First-principles data

[r2SCAN+rVV10] orthorhombic Li2Sr3Ge3 in Cmcm, (011) face: surface energy per unit area = 0.8 J m-2
[r2SCAN+D4] 2H-WSe2: atomic volume = 21 Å³/atom; vs lab value: volume = 20.26 Å³/atom (diffraction)
[G₀W₀@r2SCAN] triclinic K11In(PO4)4 in P1, gap: G0W0: minimum vertical gap from one-shot GW before the excitonic correction = 6.44 eV
[r2SCAN+rVV10] tetragonal LiLuMg18Se16S4 in P4/mmm: theoretical density = 4.22 g/cc, energy relative to the most stable decomposition products = 12 meV per atom, cohesive energy = 3.90 eV per atom
[r2SCAN] Li4MgZr15N20 in Pm: E_f = -1.8 eV per atom
[r2SCAN] cubic LuNi7O12 in Im-3, (321) face: surface energy per unit area = 1.6 J m-2
[HSE06] orthorhombic SiC in Pnnm: theoretical smallest valence-to-conduction band separation at the same k-point = 3.75 eV, theoretical density = 3.20 g/cc, energy relative to the most stable decomposition products = 41 meV per atom; vs lab value: SiC (3C, F-43m): smallest direct gap = 6.0 eV (298 K); SiC (α, P63mc): density = 3.2 g/cm³ (ceramic, sintered)
[r2SCAN] tetragonal Au4Be3 in I4/mmm: K_0 = 148 GPa
[HSE06, on the structure from r2SCAN+rVV10, of the electrons alone, at long wavelengths] molybdenite (MoS2) in P63/mmc: optical birefringence from the HSE06 hybrid functional = 1.452, index of refraction calculated with HSE06 = 3.364; vs lab value: size of the birefringence = 1.34 (layered, uniaxial, at 1550 nm, optically negative, spectroscopic ellipsometry), refractive index = 4.7 (molybdenite, at 589.3 nm)
[r2SCAN] tetragonal Mg5Sc2O8 in I4/mmm: theoretical density = 3.65 g/cc, energy relative to the most stable decomposition products = 132 meV per atom, cohesive energy = 5.76 eV per atom
[r2SCAN] monoclinic AgCu2AlGeS5 in Cc: E_f = -0.6 eV per atom
[linear response in PBEsol] Ti2Pt15Sn3 in R-3m: λ = 0.16
[r2SCAN+rVV10] Ba7Sn4Sb3O21 in R-3m, (0001) surface: surface energy per unit area = 0.6 J m-2
[r2SCAN] cubic Au2S in Pn-3m: theoretical density = 9.62 g/cc, energy relative to the most stable decomposition products = -28 meV per atom, cohesive energy = 3.38 eV per atom; vs lab value: density = 11 g/cm³ (cubic, 298 K)
[phonons alone in r2SCAN, at 300 K] tetragonal MgRhIn in P42/mmc, spin-orbit: if heavy: phonon-limited electrical resistivity at 300 K (r2SCAN, including any spin-orbit correction) = 5.78 micro-ohm cm, electron mean free path λ at 300 K (r2SCAN, with any SOC correction) = 22.9 nm
[r2SCAN] cubic NiIr3 in Pm-3m: theoretical density = 19.48 g/cc, energy relative to the most stable decomposition products = 80 meV per atom, cohesive energy = 6.44 eV per atom, N(E_F) = 0.90 per eV per atom